Computed values

As [P3̄m1, trigonal], nanosheet, 2-layer by HSE06+D3(BJ) → computed electronic band gap 1.52 eV; vs observed: bulk As (grey amorphous): band gap = 1.2 eV (300 K)
hexagonal BN by vdW-DF → computed electronic band gap 4.33 eV; vs observed: band gap = 6.0 eV (hexagonal)
(112̄0) Cs₂PbF₆ surface [P3̄m1, trigonal], d_slab = 12.8 Å by HISS+SOC → computed electronic band gap 6.50 eV
Ag₅Cu₂ [I4/mmm, tetragonal] by r2SCAN+SOC → computed electronic band gap 0.00 eV
(001) CoPSe surface [P2₁3, cubic], d_slab = 11.0 Å by HSEsol → computed electronic band gap 0.98 eV
(101̄0) BaLa₂Se₃ surface [P3̄m1, trigonal], d_slab = 7.5 Å by HSE12 → computed electronic band gap 0.00 eV
ScSb₃Se₄Te₂ [Pm, monoclinic], nanosheet, 1-layer-thick film by HSE06+D3 → computed electronic band gap 1.35 eV
(110) NiAu₃ surface [P4/mmm, tetragonal], d_slab = 10.2 Å by HSE06 → computed electronic band gap 0.00 eV
CaSnN₂ [R3̄m, rhombohedral] by MS0 → computed electronic band gap 2.01 eV; vs observed: band gap = 2.3 eV (UV-vis diffuse reflectance)
NbMo4Cr [P4/mmm], (110) surface, 8.8 Å film by HSE06 → computed electronic band gap 0.00 eV
Ti₃VMoC₅ [Cm, monoclinic] by HSE06 → computed electronic band gap 0.00 eV
Ba2Y2O5 [C2/m] by r2SCAN → computed electronic band gap 3.34 eV
(110) Y₃AgZn₂ surface [P4/mmm, tetragonal], d_slab = 10.0 Å by WC → computed electronic band gap 0.00 eV
Ra₂YMoO₆ [Fm3̄m, cubic] by HISS → computed electronic band gap 0.00 eV
Ta₃Ru [P4/mmm, tetragonal] by optB86b-vdW → computed electronic band gap 0.00 eV
(010) MnFeGe surface [Pmmn, orthorhombic], d_slab = 5.7 Å by HSE06 → computed electronic band gap 0.00 eV